Calculated properties

LDA gives Ti₂Br₅Cl in Amm2 a mean atomic volume of 25.2 Å³ per atom.
PET-OMAD-S (machine-learned potential) predicts that SnIn2GeP4 in Fmm2 has a compression modulus of 52 GPa.
PBEsol gives hexaindium heptasulfide (In₆S₇) in P2₁/m a mean atomic volume of 22.6 Å³ per atom. When In6S7 (P21/m) is measured, the volume is 22.86 Å³/atom (diffraction).
PBEsol gives SrMoCO₂ in P4/mmm a formation energy per atom of -1.35 eV per atom.
LAK gives MgAg3 in Pmmn a density of electronic states g(E) within roughly 0.2 eV on either side of the Fermi level of 0.251 states/eV per atom.
PBEsol predicts that Ag₂HgPbS₂Te₂ in C2 (uniaxially strained by +1% along [010]) has a density of electronic states g(E) within roughly 0.2 eV on either side of the Fermi level of 0.253 states/eV per atom, an elastic strain energy of 0.161 meV atom⁻¹ and a longitudinal stress in uniaxial tension (+) or compression (−) of 0.178 GPa.
r2SCAN predicts that MgRh₆Pt in C2/m (external pressure of 5 GPa) has a density of electronic states g(E) within roughly 0.2 eV on either side of the Fermi level of 1.079 states/eV per atom.
LDA+SOC gives Hf₃Co₆B₃Si₂Ge in Fmm2 (-2.25% isotropic strain within the (001) plane) a calculated bandgap of 0.00 eV.
MS0 gives Mg3OSe2 in Immm a formation energy per atom of -1.58 eV per atom.
HSE06+D3 gives CO2 in R-3m (at 1.5 GPa) a lowest photon energy hν with α ≥ 10 μm⁻¹ of 9.878 eV, a 589 nm reflectivity of 3.941 %, a n(589 nm) of 1.495, an optical constant k at λ = 589 nm of 0.000, a n(193 nm) of 1.622 and an optical constant k at λ = 193 nm of 0.000. Experiment gives CO2 (solid, Pa-3) at ambient pressure a refractive index of 1.41 (at 589 nm).
HSE06 predicts that EuCu4P3 in P4/mmm has an aggregate shear-wave velocity V_S of 2.941 km s⁻¹ and a Debye temperature Θ_D from the average sound velocity of 391.5 K.
vdW-DF-cx gives Mn₄Fe₂GaSn in Pmmm (remark: doubtful: it includes the strain energy of another functional's geometry) a formation energy per atom of 0.12 eV per atom.
PBEsol gives Fe₆GaGe in P4/mmm (+3% isotropic strain within the (001) plane) a net magnetic moment μ of 1.67 Bohr magnetons per atom.
HSE06+D3 gives C₆H₁₈Cl₄P₂Si in P2₁/c (external pressure of 1 GPa) a calculated direct gap E_g,dir of 5.655 eV.
r2SCAN predicts that Ti₄RuCo₄Ni in P4/mmm has a formation energy per atom of -0.30 eV per atom.
SevenNet-l3i5 (machine-learned potential) gives Ni₂CuAl₅ in P2 a frequency of the lowest Γ-point optical mode (negative values denote imaginary frequencies) of 68.70 cm⁻¹.
SevenNet-l3i5 (machine-learned potential) predicts that Tl₂MnSiTe₄ in I-42m has a polycrystalline shear modulus in the Voigt-Reuss-Hill approximation of 8.13 GPa, a modulus of elasticity (Hill average) of 21.56 GPa, a highest Γ-point phonon frequency of the simulation cell of 336.6 cm⁻¹, a ν (Hill average) of 0.326, a longitudinal sound velocity v_l (polycrystalline) of 2.217 km s⁻¹ and an aggregate shear-wave velocity V_S of 1.127 km s⁻¹.
SevenNet-l3i5 (machine-learned potential) predicts that Co2NbGe2 in P4/mbm has a formation energy per atom of -0.23 eV per atom.
B1WC gives AgGaSO in Pc (P1 ordering, 50% unlike pairs) (remark: doubtful) an optical constant k at λ = 589 nm of 0.137.
HSE06 gives Pt2Si in I4/mmm a density of electronic states g(E) within roughly 0.2 eV on either side of the Fermi level of 0.203 states/eV per atom and a mean Fermi speed of 12.78 10⁵ m/s.
PET-OMat-S (machine-learned potential) gives Hf3PdCoAuAl3 in P-6 a frequency of the lowest Γ-point optical mode (negative values denote imaginary frequencies) of 79.28 cm⁻¹.
MS-PBEl predicts that Nb₂Co₂SiGe in P-4m2 ([001] axis strained by +2.4%, remaining dimensions unchanged) (remark: doubtful) has a hole effective mass (harmonic mean over directions) of 0.596 m₀.
r2SCAN+rVV10 gives Y2Zn2In in P4/mbm a calculated bandgap of 0.00 eV.
PBEsol+SOC predicts that γ-manganous sulfide (external pressure of 1.5 GPa) (remark: not the ground state) has a density of electronic states g(E) within roughly 0.2 eV on either side of the Fermi level of 0.577 states/eV per atom, a highest spin magnetic moment among all atomic sites of 4.210 μB and a highest atom-resolved orbital moment m_L in absolute value of 0.006 μB. In the lab, MnS (wurtzite, P63mc) at ambient pressure shows an ordered moment of 5 μB (for Mn).